LaSbF8 in P21/m, monoclinic / r2SCAN / centroid of the La-projected phonon DOS: 137 cm-1 / centroid of the Sb-projected phonon DOS: 247 cm-1 / centroid of the F-projected phonon DOS: 302 cm-1
2H-copper scandium oxide / r2SCAN / centroid of the Cu-projected phonon DOS: 155 cm-1 / centroid of the Sc-projected phonon DOS: 271 cm-1 / centroid of the O-projected phonon DOS: 457 cm-1
AgZnF6 in R-3, rhombohedral / r2SCAN / centroid of the Ag-projected phonon DOS: 232 cm-1 / centroid of the Zn-projected phonon DOS: 192 cm-1 / centroid of the F-projected phonon DOS: 273 cm-1
CsPO2S in P-1 / r²SCAN+rVV10 / centroid of the Cs-projected phonon DOS: 58 cm-1 / centroid of the P-projected phonon DOS: 558 cm-1 / centroid of the O-projected phonon DOS: 496 cm-1 / centroid of the S-projected phonon DOS: 236 cm-1
EuMg2Bi2 in P-3m1 / r²SCAN+rVV10 / centroid of the phonon DOS: 127 cm-1 / Debye temperature θ_D from the average phonon frequency: 244 K / largest phonon band gap: 70 cm-1 / zero-point energy: 23.6 meV/atom / c_v at 298 K: 0.194 J/(g K)
Mg3Al2N4 in C2/c, monoclinic / r2SCAN / centroid of the Mg-projected phonon DOS: 306 cm-1 / centroid of the Al-projected phonon DOS: 448 cm-1 / centroid of the N-projected phonon DOS: 530 cm-1
Tl2HgGeTe4 in I-42m, tetragonal / r²SCAN+rVV10 / centroid of the Tl-projected phonon DOS: 38 cm-1 / centroid of the Hg-projected phonon DOS: 57 cm-1 / centroid of the Ge-projected phonon DOS: 173 cm-1 / centroid of the Te-projected phonon DOS: 90 cm-1
zirconium pentatelluride in Cmcm, orthorhombic / r²SCAN+rVV10 / centroid of the phonon DOS: 111 cm-1 / Debye temperature θ_D from the average phonon frequency: 214 K / largest phonon band gap: 0 cm-1 / zero-point energy: 20.7 meV/atom / c_v at 298 K: 0.199 J/(g K)
Bi2TeSe2 in R3m, rhombohedral / r²SCAN+rVV10 / centroid of the Bi-projected phonon DOS: 72 cm-1 / centroid of the Te-projected phonon DOS: 99 cm-1 / centroid of the Se-projected phonon DOS: 114 cm-1
Ca3Cu2O4Br2 in I4/mmm / r²SCAN+rVV10 / centroid of the Ca-projected phonon DOS: 201 cm-1 / centroid of the Cu-projected phonon DOS: 228 cm-1 / centroid of the O-projected phonon DOS: 380 cm-1 / centroid of the Br-projected phonon DOS: 104 cm-1
BaSn2Te3 in P-3m1 / r²SCAN+rVV10 / centroid of the Ba-projected phonon DOS: 84 cm-1 / centroid of the Sn-projected phonon DOS: 66 cm-1 / centroid of the Te-projected phonon DOS: 82 cm-1
LiSr3RuO6 in R-3c, rhombohedral / r2SCAN / centroid of the Li-projected phonon DOS: 264 cm-1 / centroid of the Sr-projected phonon DOS: 148 cm-1 / centroid of the Ru-projected phonon DOS: 264 cm-1 / centroid of the O-projected phonon DOS: 381 cm-1
cubanite (CuFe2S3) in Pnma, orthorhombic / r2SCAN / centroid of the Cu-projected phonon DOS: 124 cm-1 / centroid of the Fe-projected phonon DOS: 194 cm-1 / centroid of the S-projected phonon DOS: 267 cm-1
chromium monogermanide in P213, cubic / r2SCAN / centroid of the Cr-projected phonon DOS: 195 cm-1 / centroid of the Ge-projected phonon DOS: 155 cm-1
PbMgF6 in R-3, rhombohedral / r2SCAN / centroid of the Pb-projected phonon DOS: 141 cm-1 / centroid of the Mg-projected phonon DOS: 336 cm-1 / centroid of the F-projected phonon DOS: 288 cm-1
LaTiAsO2 in Cmcm / r2SCAN / centroid of the La-projected phonon DOS: 132 cm-1 / centroid of the Ti-projected phonon DOS: 223 cm-1 / centroid of the As-projected phonon DOS: 169 cm-1 / centroid of the O-projected phonon DOS: 376 cm-1
LuZnPO in R-3m, rhombohedral / r2SCAN / centroid of the Lu-projected phonon DOS: 120 cm-1 / centroid of the Zn-projected phonon DOS: 150 cm-1 / centroid of the P-projected phonon DOS: 292 cm-1 / centroid of the O-projected phonon DOS: 399 cm-1
Swarts reagent in Pnma, orthorhombic / r²SCAN+rVV10 / centroid of the Sb-projected phonon DOS: 151 cm-1 / centroid of the F-projected phonon DOS: 270 cm-1
Rb2LiAsO4 in Cmc21, orthorhombic / r2SCAN / centroid of the Rb-projected phonon DOS: 81 cm-1 / centroid of the Li-projected phonon DOS: 439 cm-1 / centroid of the As-projected phonon DOS: 321 cm-1 / centroid of the O-projected phonon DOS: 413 cm-1
Ag2NiO2 in R-3m, rhombohedral / r²SCAN+U / centroid of the phonon DOS: 218 cm-1 / Debye temperature θ_D from the average phonon frequency: 417 K / largest phonon band gap: 0 cm-1 / zero-point energy: 40.5 meV/atom / c_v at 298 K: 0.364 J/(g K) [measured: Ag2NiO2 (C2/m): Debye temperature 239 K (from the heat capacity's T³ term, on a powder)]
zirconium dodecaboride in Fm-3m, cubic / r2SCAN / centroid of the Zr-projected phonon DOS: 134 cm-1 / centroid of the B-projected phonon DOS: 681 cm-1
cubic perovskite rubidium magnesium trifluoride / r2SCAN / centroid of the Rb-projected phonon DOS: 114 cm-1 / centroid of the Mg-projected phonon DOS: 327 cm-1 / centroid of the F-projected phonon DOS: 271 cm-1
hafnium oxysulfide in P213, cubic / r2SCAN / centroid of the Hf-projected phonon DOS: 146 cm-1 / centroid of the O-projected phonon DOS: 457 cm-1 / centroid of the S-projected phonon DOS: 281 cm-1
CsNaS in P4/nmm, tetragonal / r²SCAN+rVV10 / centroid of the Cs-projected phonon DOS: 58 cm-1 / centroid of the Na-projected phonon DOS: 174 cm-1 / centroid of the S-projected phonon DOS: 166 cm-1